First-principles data

Mn (I4/mmm, No. 139)
functional: GGA-PBE
average volume per atom: 11 Å³/atom
measured: Mn (I-43m): volume 12.20 Å³/atom (diffraction)